Simulation summary

With DFT-r2SCAN, we obtain for Co₅Ni₃B₇ [No. 44] a volume of 8.0 Å³ per atom. With DFT-r2SCAN, we obtain for ScNi₂Sb [No. 225] a formation energy of -0.53 eV atom⁻¹. With DFT-r2SCAN, we obtain for LaAuCN₂ [No. 11] a formation energy of -0.79 eV atom⁻¹. Calculations on copper(I) bromide (CuBr) [No. 194] with HSE06+D3 yield a calculated Eg (direct) of 2.28 eV, a volumetric mass density of 5.30 g/cm3 and a ΔE vs. competing phases of 67 meV per atom. As measured, CuBr (cubic, F-43m) has a band gap of 2.94 eV (300 K, direct). As measured, CuBr (sphalerite, F-43m) has a density of 5.06 g/cm³. Calculations on LaAl [Cmcm] (no spin) with DFT-r2SCAN yield a formation energy of -0.41 eV atom⁻¹. Calculations on TiTaB₄ [No. 71] with DFT-r2SCAN yield a volume of 8.8 Å³ per atom. With DFT-HSE06, we obtain for K2NaSe2Br [P63/mmc] a calculated Eg (direct) of 2.20 eV. Calculations on palladium disulfide (PdS₂) [No. 12] with r²SCAN+rVV10 yield a volumetric mass density of 5.12 g/cm3, a cohesive energy Ec of 3.83 eV atom⁻¹ and a DOS(EF) of 0.01 per eV per atom. In the lab, PdS2 (Pbca) shows a density of 4.75 g/cm³. Calculations on Cs₃Zr₂F₁₁ [No. 139] with DFT-r2SCAN yield a volumetric mass density of 3.67 g/cm3 and a cohesive energy Ec of 5.17 eV atom⁻¹. With DFT-r2SCAN, we obtain for BaFe₂HgAs₂ [No. 99] a volumetric mass density of 7.43 g/cm3, a ΔE vs. competing phases of 49 meV per atom, a cohesive energy Ec of 3.45 eV atom⁻¹ and a DOS(EF) of 0.16 per eV per atom. With DFT-HSE06, we obtain for Ca₂AgBiS₄ [No. 69] a calculated Eg (direct) of 1.94 eV. Calculations on HeFeF₃ [No. 221] with r²SCAN+U yield a net magnetization of 0.00 μ_B/atom. With r²SCAN+U, we obtain for Mn₃Br₅ [No. 6] a net magnetization of 0.62 μ_B/atom. With r²SCAN+U, we obtain for strontium iron tungstate (Sr₂FeWO₆) [No. 12] a volume of 12.7 Å³ per atom. Measurements on Sr2FeWO6 (P21/c) find a volume of 12.57 Å³/atom (diffraction). Calculations on perovskite NaVF₃ with DFT-PBE yield a maximum on-site magnetic moment of 2.21 μ_B, a magnetization of 0.00 T and an energy change from FM to the most stable non-FM ordering of -6 meV per magnetic atom. With DFT-r2SCAN, we obtain for CsHgBr₃ [No. 194] a volume of 36.1 Å³ per atom. As measured, CsHgBr3 (P32) has a volume of 37.04 Å³/atom (296 K, diffraction). Calculations on AgMnCl₃ [No. 221] with r²SCAN+U+rVV10 fit to orders yield a magnon bandwidth W from a fit to the energies of magnetic configurations of 25 meV, a Curie-Weiss temperature from energy mapping of -299 K and a magnon speed from a fit to the energies of magnetic configurations of 10.6 km/s. Calculations on VMnSb [No. 189] with DFT-r2SCAN yield a formation energy of -0.06 eV atom⁻¹. With DFT-HSE06, we obtain for NaBeAs [No. 129] a calculated energy gap of 1.97 eV. Calculations on Li₅NI₂ [No. 71] with DFT-HSE06 yield a calculated Eg (direct) of 3.55 eV. With DFT-r2SCAN, we obtain for Ba₂NiFeO₆ [No. 123] a net magnetization of 0.50 μ_B/atom. With DFT-r2SCAN, we obtain for La2Pt2H [Amm2] (no spin) a volume of 20.6 Å³ per atom. With PBEsol+DMFT at 600 K with U = 6.2 eV, paramagnetic, we obtain for NiAs-type manganese(II) oxide (u: 6.2, double counting: following, kelvin: 600) a DMFT gap in the paramagnetic phase of 3.1 eV, a largest PM-state long-lived site magnetic moment along one axis calculated with DMFT of 4.8 μ_B and a highest DMFT-calculated instantaneous local moment along the quantization axis of 4.84 μ_B. In the lab, MnO (Fm-3m) shows a band gap of 3.6 eV (298 K). With DFT-HSE06, we obtain for Ba₂PbTiO₆ [No. 225] a volume of 13.9 Å³ per atom.